DFT (LDA) predicts that B2 AlCo has a K_0 of 211 GPa. As measured, it has a bulk modulus of 162 GPa.

MACE-MPA-0+D3(BJ) (machine-learned potential) predicts that Na3AsS4 (I-43m) has a K_0 of 31 GPa.

SevenNet-l3i5 (machine-learned potential) gives HfTiCSi (R3m) a K_0 of 169 GPa.

DFT-r2SCAN predicts that Be (P6_3/mmc) has a K_0 of 125 GPa. Experiment gives Be (P63/mmc) a bulk modulus of 110 GPa (hcp).

DFT-PBEsol gives PdTh2 (I4/mcm) a K_0 of 93 GPa.

MACE-MPA-0 (machine-learned potential) gives Ca4PSbO (Cmcm) (ordered, space group Amm2, 78% unlike pairs) a K_0 of 49 GPa.

SevenNet-0 (machine-learned potential) gives NbLiS2 (P3m1) a K_0 of 69 GPa.

WC gives MgTe (F-43m) a K_0 of 36 GPa.

DFT-PBEsol predicts that fluorite-type LaH2 (Fm-3m) has a K_0 of 67 GPa. When it is measured, the bulk modulus is 66.7 GPa (at room temperature, by high-pressure x-ray diffraction).

PET-MAD-S 1.6 (machine-learned potential) gives AlInLi2 (Fm-3m) a K_0 of 39 GPa.

DFT-r2SCAN gives PbSi5 (P3m1) a K_0 of 75 GPa.

DFT-PBEsol gives Cu3MgS2Se2 (P3m1) a K_0 of 76 GPa.

DFT-PBEsol predicts that NbCo (Pm-3m) has a K_0 of 206 GPa.

DFT-PBE predicts that Al2AsSb (R3m) has a K_0 of 56 GPa.

PET-OMAD-S (machine-learned potential) predicts that ScH2Cl (P6/mmm) has a K_0 of 74 GPa.

DFT-PBE predicts that In3GaP4 (P-43m) has a K_0 of 63 GPa.